formula, space group, method, result, measured
MoP2S2, #156, HSE06+D3, computed min. direct gap 2.13 eV; crystal density 4.18 g/cm^3; signed distance to the hull of all other phases (positive above) 52 meV/atom, -
Ba2CrOsO6, #225, HSE06 hybrid DFT, computed min. direct gap 3.08 eV, -
AlSbAs2, #62, HSE06 hybrid DFT, computed min. direct gap 1.19 eV, -
NaGaI4, #82, HSE06 hybrid DFT, computed min. direct gap 4.17 eV; crystal density 3.31 g/cm^3; signed distance to the hull of all other phases (positive above) 16 meV/atom, -
Ga5AsTe4, #160, HSE06+D3, computed min. direct gap 1.39 eV; crystal density 5.67 g/cm^3; signed distance to the hull of all other phases (positive above) 18 meV/atom, -
Ni2In-type Cs2Pt, -, HSE06 hybrid DFT, computed min. direct gap 1.86 eV, -
ordered Cs0.5Rb0.5Bi, #14, HSE06 hybrid DFT, computed min. direct gap 0.71 eV; computed band gap in the presence of spin-orbit coupling 0.46 eV, -
Se5S, #13, HSE06 hybrid DFT, computed min. direct gap 1.86 eV, -
zinc-blende GaN, -, HSE06 hybrid DFT, computed min. direct gap 3.00 eV; computed band gap in the presence of spin-orbit coupling 3.00 eV, "band gap = 3.3 eV (zincblende, 0 K, direct), band gap = 3.28 eV (zincblende, 0 K)"
ZnGa2SnP4, #82, HSE06+D3, computed min. direct gap 2.03 eV; computed band gap in the presence of spin-orbit coupling 1.88 eV; crystal density 4.48 g/cm^3; signed distance to the hull of all other phases (positive above) 4 meV/atom, -
Ba6Gd2Te3O18, R-3m, HSE06 hybrid DFT, computed min. direct gap 4.66 eV, -
K3Bi2InS6, #164, HSE06 hybrid DFT, computed min. direct gap 2.61 eV, -
Y2Sc2Te3Se2S2, #10, HSE06 hybrid DFT, computed min. direct gap 1.17 eV, -
(SF3)(BF4), #62, HSE06 hybrid DFT, computed min. direct gap 7.61 eV, -
KMg2BiSe, #14, HSE06 hybrid DFT, computed min. direct gap 1.76 eV, -
AgScGeSe3, R3m, r2SCAN meta-GGA, computed min. direct gap 1.72 eV, -
Sc6O4Se5, #12, HSE06 hybrid DFT, computed min. direct gap 2.28 eV, -
GaSe, P-3m1, HSE06+D3, computed min. direct gap 1.57 eV; computed band gap in the presence of spin-orbit coupling 1.54 eV; crystal density 5.23 g/cm^3; signed distance to the hull of all other phases (positive above) 6 meV/atom, "GaSe (P-6m2): smallest direct gap = 2.13 eV (10 K, quoted from Cingolani 1988); GaSe (hexagonal, P63/mmc): density = 5.03 g/cm³; GaSe (layered): band gap = 2.05 eV"
Cs2NiTe2, #58, HSE06 hybrid DFT, computed min. direct gap 2.17 eV, -
La2Ti3O9, #11, r²SCANh, computed min. direct gap 3.75 eV; computed band gap in the presence of spin-orbit coupling 3.54 eV; crystal density 5.47 g/cm^3; signed distance to the hull of all other phases (positive above) 21 meV/atom, -
Cs5SnBi2P, Pnma, HSE06 hybrid DFT, computed min. direct gap 0.99 eV; computed band gap in the presence of spin-orbit coupling 0.78 eV, -
half-Heusler NbIrGe, F-43m, HSE06 hybrid DFT, computed min. direct gap 1.95 eV; computed band gap in the presence of spin-orbit coupling 1.26 eV; crystal density 11.21 g/cm^3; signed distance to the hull of all other phases (positive above) -190 meV/atom, -
BiAsTeSeS, #160, HSE06 hybrid DFT, computed min. direct gap 0.57 eV, -
Al2Ge2O7, C2/c, HSE06 hybrid DFT, computed min. direct gap 5.61 eV; computed band gap in the presence of spin-orbit coupling 5.61 eV; crystal density 4.07 g/cm^3; signed distance to the hull of all other phases (positive above) 12 meV/atom, -